Calculated properties

Compound	Symmetry	System	Functional	Remark	Volume [Å³ per atom]	experimental value
Ta2NbC3	No. 129	-	r2SCAN+SOC	-	11.2	-
BaPbLu4O8	No. 38	+1.5% biaxial strain in the (001) plane	DFT (PBEsol)	-	14.7	-
CaMgCd2O4	Cmmm	-	hybrid DFT (HSE06)	-	12.3	-
PdPbF6	R-3	-1% biaxial strain in the (0001) plane	HSE12s+SOC	doubtful: it relaxed to a cell whose proportions differ from the given one's by over 8%	18.9	-
BaSrNb2O6	No. 225	at 7.5 GPa	r2SCAN+SOC	-	13.0	-
RbKS5	No. 8	at 3 GPa	r2SCAN+SOC	-	25.4	-
TaNbN2	Pmm2	-	DFT (r2SCAN)	-	10.8	-
MgIn2Se4	I-42m	-0.8% biaxial strain in the (110) plane	DFT (r2SCAN)	-	28.4	-
Ba2Cu2STe2	No. 12	-	DFT (PBEsol)	-	26.4	-
LaAlSi	No. 109	-	MACE-MPA-0 (machine-learned potential)	-	22.9	-
InTe	No. 166	-2.4% biaxial strain in the (0001) plane	r2SCAN+D3(BJ)	-	34.9	unstrained InTe (Fm-3m): volume = 29.22 Å³/atom (diffraction)
CdHg3O4	No. 6	-1% biaxial strain in the (010) plane	DFT (LDA)	-	14.7	-
SrAgF4	No. 140	-	HSEsol	-	15.1	-
Sr2CuO3	No. 71	+2% uniaxial strain along [001]	PET-MAD-S 1.6 (machine-learned potential)	-	14.6	unstrained Sr2CuO3 (Immm): volume = 14.54 Å³/atom (diffraction)
LaYCu4	No. 216	-	DFT (PBEsol)	-	17.0	-
AlInGaBSb3As	No. 6	-	DFT (r2SCAN)	-	26.0	-